{"compound": "B3P2N", "space_group": "Cmcm", "system": "sheet, 1 layer", "method": "r²SCAN", "electron affinity [eV]": 3.35}
{"compound": "hexagonal La1 O3 Sc1", "space_group": "P6_3/mmc, #194", "method": "GGA-PBEsol", "calculated band gap [eV]": 3.25, "measured": "La1 O3 Sc1 (Pnma): band gap 6.0 eV (onset of optical conductivity)"}